Computed values

Formula  Symmetry  System  Theory  Remark  Highest phonon wavenumber at q = 0 (without LO–TO splitting) [cm^-1]  experiment
In3NaP2Te2  P-4m2  with the lattice vectors of AgIn3P2Te2  DFT (PBEsol)  without LO-TO splitting  327  -
Sc3GaAlN5  R3m  -  DFT (PBEsol)  without LO-TO splitting  758  -
Mn-Al compound MnAl  P4/mmm  -  DFT (LDA)  without LO-TO splitting  357  -
TaTiN2 (tantalum titanium nitride)  P-62m  -  PET-OMAD-S (machine-learned potential)  without LO-TO splitting  640  -
rock-salt ScSe  Fm-3m  +1.5% biaxial strain in the (110) plane, other dimensions held  hybrid DFT (HSE06)  without LO-TO splitting  237  -
SrAgZn2Si2  P-3m1  -  hybrid DFT (HSE06)  without LO-TO splitting  269  -
Zr-Ga compound ZrGa2  P6/mmm  -  DFT (r2SCAN)  without LO-TO splitting  298  -
Cu2InAlS4  I-42m  -  PBEsol+U  without LO-TO splitting  452  -
SrCa5Se6 (strontium calcium selenide)  C2/m  -  DFT (r2SCAN)  without LO-TO splitting  245  -
LiH  R3m  -4.5% biaxial strain in the (0001) plane, other dimensions held  DFT (PBEsol)  without LO-TO splitting  1183  unstrained LiH (Fm-3m): highest zone-centre phonon = 590.4 cm⁻¹ (zone-centre TO phonon)
Ga2AlP2Sb  Cm  (100) biaxial strain, ε = -1%  DFT (PBEsol)  without LO-TO splitting  431  -
Ca2AsPS6  R3  (0001) biaxial strain, ε = +1%  rVV10  without LO-TO splitting  527  -
V-Pd-Au compound VPd2Au  P4/mmm  -  hybrid DFT (HSE06)  without LO-TO splitting  265  -
CuAlI4  I-4  -  DFT (PBEsol)  without LO-TO splitting  322  -
MoSSe  P21/m  -  rVV10  without LO-TO splitting  425  MoSSe (Janus 2H-type monolayer, P3m1): highest zone-centre phonon = 444 cm⁻¹ (monolayer, 10 K, Raman)
Ca4LiP3N6  Im-3m  with the lattice vectors of LiCa4B3N6  SevenNet-0 (machine-learned potential)  without LO-TO splitting  1163  -